First-principles data

We ran PBEsol+SOC on Zr3Mg2 [R-3m] (in the Ti3Mg2 lattice) and found that its DOS near E_F (about ±0.2 eV) is 1.116 states/eV per atom. When PbSnSSe [R3m] is calculated with PBEsol, the bulk modulus K is 57 GPa. When Cs2Al2N2S [C2/m] is calculated with TM, the electron effective mass m* is 0.54 m0. When Sr2Pd2Mn2Si3Ge [C2] is calculated with PET-OMat-S (machine-learned potential), the VRH shear modulus G is 54.22 GPa, the Hill-averaged Young's modulus is 134.2 GPa, the highest Γ-point phonon frequency of the simulation cell is 353.5 1/cm, the SrPdMnGe2–SrPdMnSi2 mixing energy (I-4m2 endmembers as reference) is 1.187 meV atom⁻¹, the VRH Poisson's ratio is 0.237 and the speed of sound (longitudinal, polycrystalline) is 5.114 km/s. We ran HSE06+D3(BJ) on NS2O [P-1] (under 4 GPa) (remark: without LO-TO splitting) and found that its highest-frequency Γ mode without LO–TO splitting is 1248 1/cm. When copper(II) sulphide [P6_3mc] is calculated with MACE-MPA-0 (machine-learned potential), the volume per atom is 18.0 Å³/atom. In the lab, CuS (P63/mmc) shows a volume of 16.96 Å³/atom (295 K, diffraction). When MnFeSi8 [Cmmm] is calculated with LDA+SOC, the net magnetic moment μ is 0.03 μB/atom. When Rb2CdZnBi2 [P-6m2] is calculated with PBEsol, the volume per atom is 37.3 Å³/atom. We ran HSE06 on RbK2F3 [Immm] and found that its calculated band-gap energy is 7.14 eV. When Cs2CaH4 [I4/mmm] is calculated with r2SCAN, the volume per atom is 23.4 Å³/atom. We ran r2SCAN on TaWSi2As2 [P4mm] and found that its c-axis resistivity–mean free path product is 36.13 10⁻¹⁶ Ω m². We ran PBEsol on LaAgOSe [P4/nmm] (uniaxial strain ε = -2% along [001]) and found that its volume per atom is 19.0 Å³/atom.